At the HSEsol level, the (100) surface of AuSn5P4 in I4/mmm (3.9 Å film) shows a computed bandgap of 0.0 eV. At the DFT-LDA level, AgAuSb2Te2 in Cm shows a computed bandgap of 0.0 eV. According to HSE06 hybrid DFT, Tl₂RuCl₂Br₄(001) surface in C2/m (5.8 Å thick layer) has a computed bandgap of 1.4 eV. At the rVV10 level, a two-dimensional (2D) nanosheet of As₂Se₃ in P-3m1 (1L) shows a computed bandgap of 0.6 eV. Measurements on As2Se3 (P21/c) find a band gap of 1.99 eV (an indirect gap, at 10 K, by electroabsorption, on a single crystal). According to HSE06 hybrid DFT, a film, in (101) orientation, of Nb₈Ru (film thickness ~9 Å, {310}-oriented with respect to the parent cubic axes, Hf in place of the outermost Nb) has a computed bandgap of 0.0 eV. According to HISS, Ag₆Al(0001) surface in R-3 (11.6 Å thick layer) has a computed bandgap of 0.0 eV. At the HSE06 hybrid DFT level, AuCoO₂(11-20) surface in R-3m (10.0 Å thick layer) shows a computed bandgap of 0.7 eV. At the GGA-PBEsol level, Zn₂SeO₃ in Pn-3m shows a computed bandgap of 0.0 eV. At the HSE06 hybrid DFT level, ordered Ge₁.₅Si₀.₅C in P1 shows a computed bandgap of 0.0 eV. At the HSE06 hybrid DFT level, Ta₄SnC₂P(11-20) surface in P-6m2 (8.1 Å thick layer) shows a computed bandgap of 0.0 eV. At the DFT-LDA level, ordered CdS₀.₅Se₀.₅(11-20) surface in P3m1 (4.2 Å thick layer) shows a computed bandgap of 2.3 eV. At the r²SCAN+D3(BJ) level, InGa₅Te₃Se₃ in Cm shows a computed bandgap of 1.3 eV. At the r2SCAN meta-GGA level, the (110) surface of HfZrAg in I4mm (6.8 Å film) shows a computed bandgap of 0.0 eV. At the HISS level, ordered Sn₀.₇₅Ge₀.₂₅Se(110) surface in P2/c (10.5 Å thick layer) shows a computed bandgap of 1.0 eV. According to HSE03, Mg₅In(100) surface in Amm2 (9.7 Å thick layer) has a computed bandgap of 0.0 eV. According to WC, MoCoNi₂ in I4/mmm has a computed bandgap of 0.0 eV.